Relaxed structures from a DFT study of interstitial Co in MoS2 (P63/mmc)

They can include metastable forms and reference structures, such as a clean host or a free molecule. Learned potentials proposed many of the starting structures, and made any amorphous part.

A periodic cell (1 Co, 38 Mo and 76 S atoms, charge +2, atomic moments summing to 2.8 μB), relaxed in r2SCAN+rVV10:
115
Lattice="-11.1062 -8.2442 0 1.5866 -13.7404 0 -3.1732 -5.4962 12.4361" pbc="T T T"
Co -7.942 -6.417 0.449
S -7.988 -21.1 1.596
S -9.533 -18.312 1.578
S -6.347 -18.261 1.593
S -7.941 -15.563 1.579
S -4.748 -15.563 1.58
S -1.581 -15.567 1.576
S -9.522 -12.826 1.576
S -6.345 -12.831 1.576
S -3.173 -12.823 1.576
S -0.015 -12.819 1.581
S -11.11 -10.088 1.58
S -7.933 -10.091 1.578
S -4.757 -10.091 1.58
S -1.594 -10.073 1.577
S -6.295 -7.359 1.594
S -3.162 -7.325 1.579
S -0.001 -7.325 1.576
S -4.746 -4.572 1.576
S -1.583 -4.581 1.575
Mo -9.537 -20.137 3.139
Mo -7.953 -17.397 3.138
Mo -4.739 -17.398 3.137
Mo -9.523 -14.653 3.134
Mo -6.345 -14.66 3.132
Mo -3.167 -14.651 3.134
Mo 0.002 -14.653 3.133
Mo -11.107 -11.913 3.134
Mo -7.933 -11.914 3.131
Mo -4.759 -11.915 3.134
Mo -1.594 -11.905 3.135
Mo -9.515 -9.182 3.139
Mo -6.351 -9.182 3.139
Mo -3.177 -9.159 3.133
Mo -0.005 -9.157 3.132
Mo -4.745 -6.398 3.137
Mo -1.583 -6.411 3.134
Mo -3.168 -3.662 3.131
Mo -6.347 -20.153 3.156
S -7.939 -21.071 4.691
S -9.53 -18.313 4.698
S -6.346 -18.314 4.69
S -3.163 -18.314 4.697
S -11.107 -15.571 4.689
S -7.936 -15.568 4.691
S -4.753 -15.568 4.69
S -1.582 -15.57 4.688
S -9.52 -12.826 4.689
S -6.346 -12.831 4.688
S -3.173 -12.824 4.692
S -0.008 -12.82 4.691
S -11.109 -10.082 4.691
S -7.932 -10.089 4.698
S -4.758 -10.084 4.692
S -1.592 -10.072 4.689
S -6.341 -7.332 4.691
S -3.168 -7.327 4.691
S -1.586 -4.58 4.689
S -11.119 -22.881 7.729
S -1.608 -17.402 7.73
S -12.703 -14.675 7.73
S -9.51 -14.676 7.73
S -11.106 -11.907 7.721
S -7.91 -11.907 7.73
S -9.507 -9.141 7.73
S -9.52 -20.144 7.752
S -6.343 -20.147 7.755
S -11.108 -17.407 7.753
S -7.93 -17.408 7.754
S -4.764 -17.404 7.754
S -6.339 -14.66 7.752
S -3.176 -14.653 7.752
S -4.753 -11.909 7.754
S -1.589 -11.901 7.754
S -6.342 -9.159 7.753
S -3.177 -9.165 7.754
S -4.766 -6.415 7.753
Mo -9.52 -23.782 9.262
Mo -11.108 -21.062 9.305
Mo -7.931 -21.062 9.305
Mo -12.694 -18.317 9.311
Mo -9.519 -18.317 9.311
Mo -6.346 -18.32 9.312
Mo -3.178 -18.32 9.305
Mo -11.107 -15.568 9.296
Mo -7.929 -15.576 9.304
Mo -4.757 -15.573 9.31
Mo -1.583 -15.573 9.296
Mo -12.72 -12.839 9.262
Mo -9.491 -12.84 9.262
Mo -6.34 -12.825 9.304
Mo -3.169 -12.823 9.311
Mo -7.935 -10.077 9.295
Mo -4.761 -10.079 9.311
Mo -6.349 -7.329 9.311
Mo -3.177 -7.332 9.305
S -11.104 -11.906 10.726
S -11.101 -22.898 10.846
S -7.938 -22.898 10.846
S -1.584 -17.409 10.847
S -12.697 -14.652 10.846
S -9.516 -14.652 10.846
S -7.933 -11.914 10.845
S -6.348 -20.152 10.866
S -12.691 -20.149 10.866
S -9.52 -20.149 10.863
S -11.107 -17.394 10.861
S -7.932 -17.402 10.866
S -4.759 -17.405 10.866
S -6.344 -14.657 10.863
S -3.165 -14.66 10.861
S -4.758 -11.912 10.866
S -6.354 -9.165 10.861
S -3.177 -9.159 10.866
S -4.762 -6.413 10.863

A periodic cell (1 Co, 18 Mo and 36 S atoms, charge +2, net moment 3 μB), relaxed in HSE06:
55
Lattice="9.5196 0 0 4.7598 8.2442 0 0 0 12.4361" pbc="T T T"
Co 3.17 1.832 0.416
S 7.932 0.922 1.639
S 6.353 3.669 1.631
S 9.514 3.669 1.629
S 4.764 6.411 1.638
S 7.934 6.406 1.629
S 11.102 6.411 1.634
S 1.54 0.89 1.667
S 4.808 0.888 1.664
S 3.172 3.723 1.664
Mo 3.169 1.829 3.194
Mo 6.356 1.843 3.174
Mo 9.502 1.843 3.175
Mo 4.775 4.582 3.174
Mo 7.93 4.578 3.161
Mo 11.083 4.584 3.175
Mo 6.348 7.306 3.175
Mo 9.512 7.306 3.175
Mo 12.688 7.324 3.168
S 1.579 0.912 4.709
S 4.766 0.911 4.708
S 7.931 0.915 4.708
S 3.173 3.673 4.708
S 6.356 3.67 4.711
S 9.511 3.669 4.712
S 4.759 6.411 4.708
S 7.933 6.402 4.713
S 11.105 6.411 4.71
S 3.175 1.832 7.727
S 6.366 1.836 7.73
S 9.502 1.834 7.73
S 4.774 4.593 7.73
S 7.935 4.581 7.749
S 11.094 4.594 7.729
S 6.34 7.31 7.73
S 9.527 7.31 7.729
S 12.692 7.326 7.75
Mo 1.559 0.9 9.242
Mo 4.797 0.899 9.243
Mo 3.176 3.705 9.243
Mo 7.936 0.921 9.281
Mo 6.348 3.666 9.277
Mo 9.528 3.665 9.275
Mo 4.766 6.413 9.281
Mo 7.937 6.421 9.275
Mo 11.107 6.413 9.28
S 3.173 1.831 10.667
S 6.345 1.827 10.806
S 9.522 1.826 10.805
S 4.755 4.58 10.806
S 7.935 4.58 10.809
S 11.11 4.58 10.809
S 6.343 7.331 10.805
S 9.523 7.329 10.808
S 12.692 7.326 10.816

A periodic cell (1 Co, 18 Mo and 36 S atoms, net moment 1 μB), relaxed in HSE06 with forces of up to 0.16 eV/Å left:
55
Lattice="9.5196 0 0 4.7598 8.2442 0 0 0 12.4361" pbc="T T T"
Co 3.157 1.823 0.517
S 1.554 0.9 1.555
S 4.779 0.913 1.566
S 7.935 0.923 1.59
S 3.178 3.683 1.566
S 6.344 3.664 1.585
S 9.523 3.667 1.586
S 4.764 6.413 1.589
S 7.935 6.415 1.586
S 11.108 6.413 1.589
Mo 6.348 1.832 3.119
Mo 9.511 1.835 3.126
Mo 4.761 4.58 3.119
Mo 7.928 4.576 3.112
Mo 11.096 4.579 3.126
Mo 6.344 7.318 3.125
Mo 9.514 7.318 3.125
Mo 12.691 7.327 3.118
Mo 3.169 1.827 3.157
S 1.58 0.913 4.658
S 4.767 0.911 4.656
S 7.932 0.914 4.657
S 3.172 3.672 4.657
S 6.349 3.666 4.652
S 9.515 3.669 4.654
S 4.758 6.412 4.656
S 7.934 6.407 4.653
S 11.111 6.415 4.656
S 3.173 1.832 7.788
S 6.354 1.837 7.78
S 9.514 1.836 7.782
S 4.768 4.583 7.781
S 7.934 4.58 7.792
S 11.099 4.584 7.78
S 6.346 7.321 7.782
S 9.52 7.319 7.78
S 12.693 7.328 7.788
Mo 1.579 0.912 9.31
Mo 4.778 0.91 9.306
Mo 7.937 0.922 9.32
Mo 3.176 3.684 9.307
Mo 6.349 3.666 9.322
Mo 9.526 3.666 9.322
Mo 4.766 6.413 9.32
Mo 7.937 6.418 9.322
Mo 11.108 6.414 9.317
S 3.177 1.833 10.825
S 6.344 1.826 10.851
S 9.522 1.826 10.852
S 4.755 4.58 10.851
S 7.933 4.579 10.856
S 11.111 4.582 10.851
S 6.343 7.331 10.852
S 9.524 7.33 10.851
S 12.693 7.327 10.852

A periodic cell (1 Co, 18 Mo and 36 S atoms, charge -1), relaxed in HSE06:
55
Lattice="9.5196 0 0 4.7598 8.2442 0 0 0 12.4361" pbc="T T T"
Co 3.161 1.823 0.562
S 1.536 0.891 1.505
S 4.803 0.902 1.507
S 3.181 3.706 1.504
S 7.932 0.923 1.582
S 6.348 3.667 1.576
S 9.517 3.667 1.574
S 4.761 6.41 1.581
S 7.934 6.409 1.573
S 11.11 6.414 1.583
Mo 3.167 1.827 3.083
Mo 6.348 1.841 3.117
Mo 9.508 1.841 3.117
Mo 4.767 4.575 3.116
Mo 7.93 4.578 3.11
Mo 11.094 4.573 3.112
Mo 6.349 7.313 3.115
Mo 9.508 7.319 3.112
Mo 12.691 7.326 3.109
S 1.601 0.924 4.626
S 4.742 0.924 4.626
S 3.172 3.644 4.627
S 6.349 3.667 4.649
S 9.518 3.667 4.646
S 4.759 6.413 4.649
S 7.933 6.411 4.645
S 11.107 6.413 4.644
S 7.932 0.914 4.651
S 3.174 1.833 7.811
S 6.348 1.834 7.796
S 9.518 1.834 7.795
S 4.763 4.579 7.796
S 7.935 4.58 7.801
S 11.105 4.58 7.796
S 6.347 7.325 7.794
S 9.52 7.327 7.796
S 12.694 7.328 7.797
Mo 1.585 0.915 9.331
Mo 4.768 0.915 9.333
Mo 7.937 0.921 9.332
Mo 3.176 3.673 9.335
Mo 6.35 3.666 9.332
Mo 9.526 3.665 9.333
Mo 4.766 6.414 9.331
Mo 7.937 6.418 9.332
Mo 11.109 6.414 9.328
S 3.168 1.83 10.906
S 6.344 1.829 10.866
S 9.523 1.827 10.866
S 4.759 4.579 10.866
S 7.935 4.58 10.867
S 11.109 4.582 10.866
S 6.346 7.331 10.866
S 9.523 7.328 10.865
S 12.694 7.328 10.864

A periodic cell (1 Co, 18 Mo and 36 S atoms, charge +3), relaxed in HSE06 with forces of up to 0.17 eV/Å left:
55
Lattice="9.5196 0 0 4.7598 8.2442 0 0 0 12.4361" pbc="T T T"
S 1.528 0.886 1.54
S 4.758 0.911 1.533
S 7.999 0.882 1.543
S 3.162 3.668 1.531
S 6.365 3.678 1.528
S 4.761 6.491 1.545
S 9.526 3.67 1.558
S 7.937 6.421 1.559
S 11.111 6.419 1.562
Mo 3.168 1.832 3.045
Mo 6.339 1.838 3.034
Mo 4.755 4.57 3.034
Mo 9.506 1.843 3.101
Mo 7.936 4.585 3.078
Mo 11.105 4.581 3.084
Mo 6.348 7.314 3.104
Mo 9.519 7.333 3.082
Mo 12.683 7.329 3.106
S 1.6 0.93 4.604
S 4.764 0.948 4.588
S 7.908 0.937 4.615
S 3.198 3.656 4.59
S 6.329 3.659 4.583
S 9.519 3.679 4.625
S 4.757 6.387 4.611
S 7.944 6.412 4.627
S 11.101 6.414 4.628
S 3.181 1.829 7.802
S 6.334 1.834 7.803
S 9.52 1.852 7.825
S 4.761 4.563 7.803
S 7.958 4.59 7.841
S 11.084 4.586 7.84
S 6.371 7.311 7.819
S 9.521 7.3 7.842
S 12.67 7.308 7.818
Mo 1.6 0.919 9.328
Mo 4.763 0.913 9.349
Mo 7.926 0.921 9.324
Mo 3.171 3.667 9.347
Mo 6.353 3.666 9.348
Mo 4.768 6.402 9.323
Mo 9.523 3.67 9.392
Mo 7.94 6.41 9.393
Mo 11.105 6.411 9.397
S 3.17 1.829 10.868
S 6.344 1.83 10.87
S 9.515 1.759 10.892
S 4.759 4.576 10.869
S 7.919 4.568 10.904
S 11.113 4.572 10.899
S 9.519 7.336 10.897
S 6.284 7.356 10.891
S 12.761 7.367 10.873
Co 14.248 8.222 12.434

A periodic cell (1 Co, 18 Mo and 36 S atoms, charge +3, net moment 2 μB), relaxed in HSE06:
55
Lattice="9.5196 0 0 4.7598 8.2442 0 0 0 12.4361" pbc="T T T"
S 1.58 0.914 1.623
S 4.76 0.915 1.602
S 7.941 0.92 1.619
S 3.17 3.669 1.602
S 6.352 3.671 1.598
S 9.52 3.671 1.616
S 4.765 6.422 1.62
S 7.937 6.414 1.617
S 11.107 6.416 1.618
Mo 3.182 1.839 3.13
Mo 6.33 1.839 3.129
Mo 4.755 4.566 3.129
Mo 7.925 4.578 3.147
Mo 11.105 4.58 3.147
Mo 9.516 7.331 3.147
Mo 9.516 1.846 3.163
Mo 6.354 7.322 3.164
Mo 12.68 7.324 3.161
S 1.6 0.93 4.673
S 4.761 0.932 4.67
S 7.92 0.929 4.672
S 3.182 3.665 4.669
S 6.337 3.663 4.669
S 9.52 3.677 4.682
S 4.76 6.402 4.673
S 7.94 6.414 4.683
S 11.104 6.416 4.682
S 3.176 1.829 7.747
S 6.339 1.83 7.747
S 4.759 4.568 7.748
S 9.52 1.844 7.756
S 7.942 4.581 7.761
S 11.096 4.58 7.761
S 6.36 7.315 7.756
S 9.518 7.311 7.761
S 12.678 7.315 7.757
Mo 1.599 0.921 9.267
Mo 4.762 0.913 9.282
Mo 7.927 0.924 9.265
Mo 3.174 3.664 9.282
Mo 6.353 3.665 9.282
Mo 9.523 3.678 9.301
Mo 4.765 6.399 9.266
Mo 7.948 6.405 9.301
Mo 11.098 6.405 9.301
S 3.173 1.829 10.812
S 6.343 1.83 10.811
S 9.517 1.822 10.81
S 4.759 4.574 10.812
S 7.926 4.573 10.832
S 11.109 4.575 10.829
S 6.338 7.327 10.81
S 9.518 7.329 10.828
S 12.7 7.33 10.806
Co 14.268 8.237 12.435

A periodic cell (1 Co, 18 Mo and 36 S atoms, charge +1), relaxed in HSE06 with forces of up to 0.12 eV/Å left:
55
Lattice="9.5196 0 0 4.7598 8.2442 0 0 0 12.4361" pbc="T T T"
Co 3.137 1.81 0.492
S 1.545 0.895 1.592
S 4.778 0.927 1.58
S 7.934 0.924 1.585
S 3.189 3.673 1.581
S 6.349 3.667 1.578
S 9.517 3.665 1.579
S 4.766 6.411 1.584
S 7.932 6.412 1.579
S 11.111 6.416 1.574
Mo 3.165 1.825 3.147
Mo 6.35 1.836 3.114
Mo 9.503 1.833 3.123
Mo 4.764 4.579 3.113
Mo 7.931 4.579 3.105
Mo 11.1 4.581 3.105
Mo 6.34 7.314 3.122
Mo 9.519 7.321 3.104
Mo 12.691 7.326 3.113
S 6.353 3.668 4.649
S 9.521 3.675 4.647
S 7.944 6.409 4.646
S 11.106 6.412 4.644
S 1.572 0.908 4.661
S 4.772 0.907 4.651
S 7.929 0.915 4.654
S 3.171 3.678 4.65
S 4.758 6.41 4.652
S 3.175 1.833 7.79
S 6.356 1.836 7.785
S 9.513 1.835 7.787
S 4.768 4.586 7.786
S 7.933 4.581 7.799
S 11.098 4.586 7.786
S 6.345 7.319 7.786
S 9.521 7.317 7.785
S 12.692 7.327 7.795
Mo 1.577 0.91 9.312
Mo 4.783 0.907 9.311
Mo 7.937 0.922 9.328
Mo 3.177 3.689 9.312
Mo 6.349 3.667 9.33
Mo 9.526 3.666 9.329
Mo 4.766 6.413 9.328
Mo 7.936 6.419 9.329
Mo 11.106 6.412 9.328
S 3.183 1.834 10.796
S 6.348 1.824 10.857
S 9.522 1.825 10.858
S 4.755 4.584 10.859
S 7.934 4.58 10.862
S 11.109 4.582 10.861
S 6.343 7.331 10.858
S 9.524 7.328 10.861
S 12.692 7.326 10.86

A periodic cell (1 Co, 18 Mo and 36 S atoms, charge +1, net moment 2 μB), relaxed in HSE06 with forces of up to 0.21 eV/Å left:
55
Lattice="9.5196 0 0 4.7598 8.2442 0 0 0 12.4361" pbc="T T T"
Co 3.09 1.783 0.427
S 1.493 0.864 1.645
S 4.797 0.919 1.636
S 7.931 0.925 1.636
S 3.193 3.695 1.636
S 6.359 3.673 1.63
S 9.523 3.664 1.628
S 4.765 6.407 1.635
S 7.933 6.417 1.628
S 11.11 6.415 1.621
Mo 3.167 1.827 3.181
Mo 6.353 1.843 3.169
Mo 9.499 1.838 3.181
Mo 4.772 4.578 3.169
Mo 7.939 4.583 3.156
Mo 11.101 4.582 3.159
Mo 6.341 7.307 3.18
Mo 9.52 7.322 3.158
Mo 12.689 7.325 3.163
S 1.584 0.915 4.707
S 4.763 0.917 4.697
S 7.927 0.914 4.709
S 3.174 3.666 4.697
S 6.364 3.675 4.702
S 9.525 3.679 4.701
S 4.756 6.408 4.708
S 7.948 6.411 4.701
S 11.106 6.412 4.695
S 3.177 1.834 7.728
S 6.366 1.837 7.736
S 9.509 1.834 7.742
S 4.774 4.593 7.736
S 11.091 4.59 7.736
S 6.343 7.317 7.741
S 9.522 7.309 7.735
S 7.934 4.58 7.756
S 12.691 7.326 7.758
Mo 4.79 0.905 9.248
Mo 3.178 3.697 9.248
Mo 1.577 0.911 9.256
Mo 7.938 0.921 9.286
Mo 6.349 3.666 9.283
Mo 9.526 3.664 9.284
Mo 4.767 6.415 9.286
Mo 7.936 6.42 9.284
Mo 11.103 6.411 9.284
S 3.197 1.845 10.71
S 6.341 1.824 10.81
S 9.528 1.825 10.814
S 4.752 4.578 10.81
S 7.932 4.579 10.818
S 11.113 4.577 10.813
S 6.346 7.337 10.814
S 9.522 7.333 10.813
S 12.69 7.325 10.819

A periodic cell (1 Co, 18 Mo and 36 S atoms, charge +2, net moment 3 μB), relaxed in DD-RSH-CAM:
55
Lattice="9.5196 0 0 4.7598 8.2442 0 0 0 12.4361" pbc="T T T"
Co 3.169 1.832 0.383
S 6.354 3.669 1.65
S 9.514 3.669 1.648
S 7.934 6.407 1.648
S 1.531 0.885 1.694
S 4.817 0.883 1.69
S 7.932 0.923 1.658
S 3.172 3.733 1.69
S 4.765 6.41 1.657
S 11.101 6.41 1.652
Mo 3.168 1.829 3.219
Mo 6.358 1.844 3.195
Mo 9.499 1.844 3.197
Mo 4.777 4.583 3.196
Mo 7.931 4.579 3.179
Mo 11.082 4.585 3.196
Mo 6.347 7.304 3.197
Mo 9.513 7.304 3.196
Mo 12.687 7.324 3.187
S 1.577 0.911 4.73
S 4.769 0.912 4.728
S 7.931 0.915 4.728
S 3.173 3.674 4.728
S 6.359 3.671 4.73
S 9.509 3.67 4.731
S 4.758 6.411 4.729
S 7.933 6.401 4.732
S 11.105 6.411 4.729
S 3.175 1.832 7.699
S 6.371 1.838 7.711
S 9.496 1.835 7.711
S 4.778 4.597 7.711
S 7.935 4.581 7.736
S 11.089 4.597 7.71
S 6.338 7.306 7.711
S 9.527 7.305 7.71
S 12.691 7.326 7.739
Mo 1.555 0.898 9.214
Mo 4.802 0.896 9.215
Mo 3.177 3.711 9.215
Mo 7.936 0.922 9.266
Mo 6.348 3.666 9.261
Mo 9.529 3.664 9.26
Mo 4.767 6.412 9.266
Mo 7.937 6.422 9.26
Mo 11.104 6.411 9.266
S 3.174 1.831 10.612
S 6.341 1.825 10.789
S 9.526 1.824 10.788
S 4.753 4.577 10.789
S 7.935 4.58 10.793
S 11.113 4.577 10.791
S 6.344 7.335 10.788
S 9.522 7.333 10.791
S 12.691 7.325 10.801

A periodic cell (1 Co, 18 Mo and 36 S atoms, charge +1, net moment 2 μB), relaxed in DD-RSH-CAM with forces of up to 0.21 eV/Å left:
55
Lattice="9.5196 0 0 4.7598 8.2442 0 0 0 12.4361" pbc="T T T"
Co 3.065 1.808 0.406
S 7.931 0.923 1.647
S 6.357 3.672 1.642
S 9.524 3.664 1.642
S 4.768 6.408 1.649
S 7.934 6.414 1.642
S 11.11 6.415 1.639
S 1.49 0.858 1.662
S 4.802 0.908 1.657
S 3.19 3.714 1.665
Mo 3.167 1.828 3.192
Mo 6.355 1.842 3.182
Mo 9.498 1.837 3.195
Mo 4.776 4.583 3.188
Mo 7.94 4.581 3.171
Mo 11.098 4.584 3.179
Mo 6.343 7.303 3.198
Mo 9.519 7.318 3.178
Mo 12.692 7.326 3.178
S 1.587 0.916 4.717
S 4.763 0.918 4.709
S 7.927 0.914 4.722
S 3.176 3.667 4.712
S 6.366 3.671 4.716
S 9.521 3.675 4.718
S 4.757 6.41 4.725
S 7.948 6.406 4.719
S 11.109 6.415 4.713
S 3.177 1.832 7.709
S 6.369 1.837 7.722
S 9.506 1.835 7.728
S 4.778 4.595 7.721
S 7.934 4.58 7.744
S 11.088 4.592 7.721
S 6.344 7.313 7.727
S 9.523 7.306 7.722
S 12.691 7.327 7.745
Mo 1.574 0.908 9.236
Mo 4.795 0.902 9.228
Mo 3.179 3.7 9.226
Mo 7.938 0.921 9.274
Mo 6.349 3.665 9.27
Mo 9.526 3.664 9.27
Mo 4.767 6.414 9.273
Mo 7.937 6.418 9.271
Mo 11.105 6.411 9.271
S 3.197 1.844 10.672
S 6.341 1.823 10.798
S 9.531 1.825 10.8
S 4.75 4.577 10.796
S 7.932 4.578 10.806
S 11.115 4.575 10.797
S 6.347 7.338 10.8
S 9.522 7.334 10.799
S 12.69 7.324 10.808

A periodic cell (1 Co, 18 Mo and 36 S atoms, charge +3), relaxed in DD-RSH-CAM with forces of up to 0.10 eV/Å left:
55
Lattice="9.5196 0 0 4.7598 8.2442 0 0 0 12.4361" pbc="T T T"
S 1.57 0.91 1.565
S 4.757 0.913 1.557
S 7.965 0.901 1.578
S 3.165 3.665 1.556
S 6.359 3.675 1.553
S 9.528 3.673 1.572
S 4.763 6.447 1.578
S 7.94 6.42 1.574
S 11.111 6.418 1.577
Mo 3.171 1.834 3.083
Mo 6.335 1.839 3.068
Mo 9.509 1.842 3.11
Mo 4.754 4.565 3.07
Mo 7.934 4.584 3.093
Mo 11.105 4.581 3.101
Mo 6.35 7.317 3.114
Mo 9.519 7.333 3.098
Mo 12.682 7.327 3.12
S 1.594 0.929 4.621
S 4.764 0.941 4.614
S 7.916 0.937 4.63
S 3.192 3.66 4.618
S 6.337 3.663 4.61
S 9.518 3.678 4.634
S 4.76 6.395 4.627
S 7.941 6.415 4.636
S 11.103 6.417 4.64
S 3.178 1.826 7.793
S 6.336 1.831 7.791
S 9.522 1.844 7.81
S 4.761 4.564 7.791
S 7.953 4.586 7.815
S 11.094 4.58 7.814
S 6.368 7.315 7.805
S 9.522 7.31 7.817
S 12.672 7.31 7.799
Mo 1.601 0.92 9.319
Mo 4.765 0.914 9.335
Mo 7.926 0.922 9.309
Mo 3.173 3.668 9.331
Mo 6.354 3.667 9.33
Mo 4.768 6.404 9.309
Mo 9.525 3.675 9.358
Mo 7.946 6.41 9.36
Mo 11.101 6.408 9.363
S 12.723 7.348 10.836
S 3.171 1.831 10.855
S 6.345 1.832 10.855
S 9.51 1.802 10.864
S 4.76 4.577 10.853
S 7.923 4.57 10.878
S 11.108 4.572 10.876
S 6.317 7.333 10.861
S 9.518 7.333 10.874
Co 14.224 8.208 12.432

A periodic cell (1 Co, 18 Mo and 36 S atoms, charge +3, net moment 4 μB), relaxed in DD-RSH-CAM with forces of up to 0.12 eV/Å left:
55
Lattice="9.5196 0 0 4.7598 8.2442 0 0 0 12.4361" pbc="T T T"
S 1.585 0.918 1.647
S 4.761 0.919 1.617
S 7.933 0.924 1.642
S 3.174 3.669 1.616
S 6.352 3.671 1.61
S 9.521 3.666 1.63
S 4.764 6.413 1.644
S 7.934 6.417 1.63
S 11.108 6.416 1.629
Mo 3.181 1.839 3.144
Mo 6.33 1.841 3.147
Mo 4.757 4.566 3.147
Mo 9.515 1.844 3.182
Mo 7.929 4.579 3.159
Mo 11.105 4.58 3.158
Mo 6.351 7.322 3.182
Mo 9.518 7.332 3.159
Mo 12.678 7.322 3.179
S 1.604 0.931 4.692
S 4.761 0.933 4.682
S 7.919 0.928 4.69
S 3.183 3.666 4.68
S 6.34 3.666 4.682
S 9.522 3.677 4.694
S 4.759 6.402 4.692
S 7.941 6.415 4.693
S 11.101 6.414 4.695
S 3.179 1.832 7.737
S 6.339 1.831 7.735
S 9.52 1.844 7.738
S 4.759 4.567 7.734
S 7.939 4.579 7.749
S 11.095 4.578 7.748
S 6.36 7.316 7.739
S 9.516 7.311 7.747
S 12.678 7.314 7.738
Mo 7.927 0.923 9.247
Mo 4.765 6.399 9.248
Mo 1.602 0.923 9.25
Mo 4.765 0.913 9.271
Mo 3.176 3.667 9.272
Mo 6.351 3.666 9.271
Mo 9.523 3.677 9.284
Mo 7.948 6.405 9.284
Mo 11.096 6.404 9.282
S 3.173 1.829 10.8
S 6.347 1.829 10.799
S 9.519 1.829 10.784
S 4.759 4.578 10.801
S 7.927 4.574 10.819
S 11.107 4.576 10.813
S 6.346 7.325 10.786
S 9.519 7.325 10.813
S 12.691 7.323 10.783
Co 14.256 8.23 12.434

A periodic cell (1 Co, 18 Mo and 36 S atoms, charge +1), relaxed in DD-RSH-CAM with forces of up to 0.16 eV/Å left:
55
Lattice="9.5196 0 0 4.7598 8.2442 0 0 0 12.4361" pbc="T T T"
Co 3.11 1.794 0.442
S 1.513 0.876 1.649
S 4.801 0.914 1.632
S 7.934 0.926 1.635
S 3.189 3.7 1.632
S 6.356 3.671 1.627
S 9.517 3.665 1.626
S 4.767 6.41 1.635
S 7.931 6.412 1.626
S 11.11 6.415 1.625
Mo 3.162 1.824 3.18
Mo 6.354 1.843 3.167
Mo 9.5 1.838 3.179
Mo 4.772 4.579 3.166
Mo 7.937 4.582 3.157
Mo 11.097 4.58 3.158
Mo 6.343 7.308 3.178
Mo 9.516 7.319 3.157
Mo 12.69 7.326 3.163
S 1.579 0.912 4.707
S 4.765 0.915 4.692
S 7.927 0.916 4.706
S 3.174 3.668 4.692
S 6.359 3.672 4.702
S 9.522 3.678 4.703
S 4.756 6.408 4.705
S 7.946 6.409 4.702
S 11.105 6.411 4.692
S 3.177 1.834 7.732
S 6.365 1.838 7.738
S 9.505 1.836 7.74
S 4.774 4.592 7.738
S 11.092 4.591 7.739
S 6.343 7.313 7.74
S 9.523 7.309 7.738
S 7.933 4.58 7.756
S 12.692 7.327 7.755
Mo 1.571 0.908 9.253
Mo 4.791 0.905 9.252
Mo 7.938 0.921 9.286
Mo 3.179 3.697 9.253
Mo 6.348 3.666 9.285
Mo 9.526 3.666 9.284
Mo 4.766 6.415 9.286
Mo 7.937 6.418 9.283
Mo 11.107 6.413 9.285
S 3.186 1.837 10.707
S 6.343 1.824 10.812
S 9.528 1.826 10.811
S 4.753 4.58 10.813
S 7.933 4.579 10.82
S 11.112 4.578 10.815
S 6.346 7.337 10.812
S 9.522 7.332 10.814
S 12.691 7.326 10.821

A periodic cell (18 Mo and 36 S atoms), relaxed in DD-RSH-CAM with forces of up to 0.13 eV/Å left:
54
Lattice="9.5196 0 0 4.7598 8.2442 0 0 0 12.4361" pbc="T T T"
S 1.586 0.916 1.62
S 4.756 0.915 1.62
S 7.931 0.915 1.618
S 3.171 3.662 1.619
S 6.345 3.663 1.617
S 9.513 3.663 1.618
S 4.758 6.411 1.618
S 7.929 6.407 1.618
S 11.103 6.41 1.616
Mo 3.166 1.826 3.155
Mo 6.34 1.826 3.152
Mo 9.514 1.826 3.152
Mo 4.753 4.574 3.152
Mo 7.926 4.574 3.155
Mo 11.099 4.574 3.15
Mo 6.341 7.324 3.152
Mo 9.513 7.323 3.151
Mo 12.686 7.322 3.154
S 1.586 0.915 4.688
S 4.756 0.913 4.686
S 7.93 0.916 4.687
S 3.169 3.661 4.685
S 6.34 3.66 4.688
S 9.518 3.662 4.688
S 4.759 6.409 4.687
S 7.931 6.41 4.687
S 11.101 6.408 4.686
S 3.173 1.832 7.777
S 6.35 1.832 7.772
S 9.523 1.832 7.774
S 4.765 4.58 7.771
S 7.937 4.58 7.771
S 11.109 4.58 7.774
S 6.351 7.327 7.772
S 9.525 7.329 7.772
S 12.698 7.329 7.771
Mo 1.589 0.916 9.307
Mo 4.765 0.921 9.306
Mo 7.939 0.92 9.307
Mo 3.185 3.671 9.307
Mo 6.355 3.667 9.307
Mo 9.524 3.669 9.308
Mo 4.768 6.415 9.306
Mo 7.942 6.415 9.306
Mo 11.116 6.415 9.306
S 3.177 1.831 10.836
S 6.349 1.831 10.841
S 9.523 1.831 10.841
S 4.765 4.579 10.843
S 7.936 4.58 10.844
S 11.11 4.581 10.84
S 6.352 7.326 10.841
S 9.526 7.328 10.839
S 12.698 7.328 10.843

A periodic cell (1 Co, 18 Mo and 36 S atoms, net moment 1 μB), relaxed in HSE06 with forces of up to 0.15 eV/Å left:
55
Lattice="9.5196 0 0 4.7598 8.2442 0 0 0 12.4361" pbc="T T T"
Co 3.091 1.78 0.469
S 1.48 0.857 1.615
S 4.825 0.909 1.593
S 7.927 0.922 1.626
S 3.198 3.721 1.591
S 6.369 3.679 1.623
S 9.516 3.666 1.619
S 4.76 6.407 1.626
S 7.932 6.41 1.618
S 11.112 6.416 1.623
Mo 3.142 1.812 3.115
Mo 11.093 4.576 3.147
Mo 9.51 7.316 3.148
Mo 9.489 1.842 3.172
Mo 6.371 1.861 3.17
Mo 4.797 4.586 3.168
Mo 7.942 4.585 3.156
Mo 6.34 7.298 3.171
Mo 12.69 7.326 3.157
S 1.588 0.917 4.681
S 4.743 0.932 4.664
S 7.928 0.914 4.707
S 3.179 3.642 4.662
S 6.369 3.679 4.704
S 9.527 3.676 4.697
S 4.757 6.41 4.705
S 7.946 6.415 4.697
S 11.104 6.41 4.683
S 6.358 1.835 7.748
S 9.512 1.835 7.749
S 4.768 4.587 7.748
S 11.099 4.586 7.749
S 6.345 7.32 7.748
S 9.522 7.318 7.748
S 3.177 1.834 7.754
S 7.934 4.58 7.759
S 12.693 7.328 7.759
Mo 1.579 0.911 9.272
Mo 4.782 0.91 9.275
Mo 7.938 0.92 9.292
Mo 3.179 3.687 9.276
Mo 6.349 3.666 9.29
Mo 9.526 3.666 9.29
Mo 4.766 6.416 9.292
Mo 7.937 6.418 9.29
Mo 11.108 6.414 9.29
S 3.185 1.838 10.779
S 6.345 1.828 10.821
S 9.528 1.827 10.822
S 4.758 4.581 10.821
S 7.934 4.58 10.826
S 11.11 4.58 10.823
S 6.348 7.336 10.822
S 9.522 7.33 10.823
S 12.692 7.326 10.827
